Simulation summary

Zn2CdSeTe2 (I-4m2, No. 119), (100) slab, 10.7 Å film
functional: HSE06
computed lowest direct bandgap: 2.096 eV

ZrPt2S2Se4 (Cm), sheet, 1 layer
functional: r2SCAN+rVV10
computed lowest direct bandgap: 1.342 eV

Ga2Sc3N5 (Immm, No. 71)
functional: LDA
computed lowest direct bandgap: 0.950 eV

BiSbTe3 (R3m, No. 160), nanosheet, 2 layers
functional: LDA (VWN)
computed lowest direct bandgap: 0.516 eV

Al2Mg2Se3Te2 (P-3m1, No. 164), nanosheet, 2 layers
functional: HSE06+D3
computed lowest direct bandgap: 3.045 eV
hole effective mass (harmonic mean over directions): 0.539 m_e

SnGe2 (C2/m, No. 12), (100) slab, 6.3 Å film, hydrogen-capped
functional: r2SCAN
computed lowest direct bandgap: 1.068 eV

PbS2 (Pa-3, No. 205), (001) slab, 10.3 Å film
functional: HSE12
computed lowest direct bandgap: 1.983 eV

NbCa2N3 (C2/c, No. 15)
functional: HSE06
computed lowest direct bandgap: 2.614 eV

LuH2O2Cl (P21/m, No. 11), (010) slab, 6.9 Å film
functional: PBEsol
computed lowest direct bandgap: 4.563 eV

AlLiRb2H6 (Fm-3m, No. 225), (110) slab, 5.6 Å film
functional: r2SCAN+D4+SOC
computed lowest direct bandgap: 2.921 eV

NbGaO4 (Pnc2, No. 30), (010) slab, 7.0 Å film
functional: HSE06
computed lowest direct bandgap: 4.868 eV

HfSeTe (Cm, No. 8), nanosheet, 1 layer
functional: r2SCAN+D3(BJ)
remark: doubtful: the gap is so narrow that the bands may be crossed or inverted
computed lowest direct bandgap: 0.249 eV

Y2Se3 (Fddd, No. 70), (001) slab, 18.1 Å film
functional: HISS
computed lowest direct bandgap: 2.814 eV

PdBa2PH (P21/m, No. 11), (010) slab, 8.8 Å film
functional: EV93
computed lowest direct bandgap: 0.931 eV

CaCsBr3 (Cmcm, No. 63), (100) slab, 8.6 Å film
functional: HSE06
computed lowest direct bandgap: 4.545 eV

TlRb2Br3 (Immm, No. 71), (010) slab, 10.1 Å film
functional: HSE12
computed lowest direct bandgap: 5.081 eV

Rb5Cl4I (C2/m, No. 12), (100) slab, 20.5 Å film
functional: HSE06
computed lowest direct bandgap: 4.008 eV

Ga4AlP3Sb2 (Cm)
functional: r2SCAN+SOC
computed lowest direct bandgap: 0.950 eV

CdAg2P2S6 (C2/c, No. 15), nanosheet, 1 layer
functional: HSE06+D3
computed lowest direct bandgap: 3.204 eV
lab value: bulk CdAg2P2S6 (C2/c): band gap 2.49 eV (298 K, diffuse reflectance)

VAuAg2S4 (I-42m, No. 121)
functional: HSE06
remark: doubtful
computed lowest direct bandgap: 1.237 eV

MgC2 (P42/mnm), (100) surface, 3.9 Å film
functional: HISS
computed lowest direct bandgap: 5.460 eV

Zn4CdSe4Te (R3m, No. 160)
functional: HISS+SOC
computed lowest direct bandgap: 0.643 eV
hole effective mass (harmonic mean over directions): 0.294 m_e

Hf2SnS6 (P-31m), sheet, 3 layers
functional: HSE12s
computed lowest direct bandgap: 2.015 eV

RhAgRb2Cl6 (Fm-3m, No. 225), (110) slab, 10.5 Å film
functional: MS-B86bl
computed lowest direct bandgap: 0.639 eV

SrAs2O6 (P63/mcm, No. 193)
functional: r2SCAN
computed lowest direct bandgap: 4.620 eV

Mg3BN3 (P4/mmm, No. 123), (110) slab, 10.9 Å film
functional: HSE06
computed lowest direct bandgap: 1.868 eV

ZnInScSe3 (Cmcm, No. 63), (110) slab, 7.5 Å film
functional: HSE06
computed lowest direct bandgap: 2.738 eV

InGaAlP3 (Cc), (010) surface, 5.9 Å film
functional: HSE06
computed lowest direct bandgap: 1.507 eV

Bi2Ge2O7 (C2/m), (110) surface, 5.7 Å film
functional: HSE12
computed lowest direct bandgap: 4.482 eV

KRbC2 (Pnma, No. 62)
functional: HSE06
computed lowest direct bandgap: 5.063 eV

PbAgSeF (P4/nmm, No. 129), (100) slab, 4.1 Å film
functional: HSE06
computed lowest direct bandgap: 2.419 eV

Pt4S3Se5 (Pm, No. 6), nanosheet, 1 layer
functional: HSE12s
computed lowest direct bandgap: 2.063 eV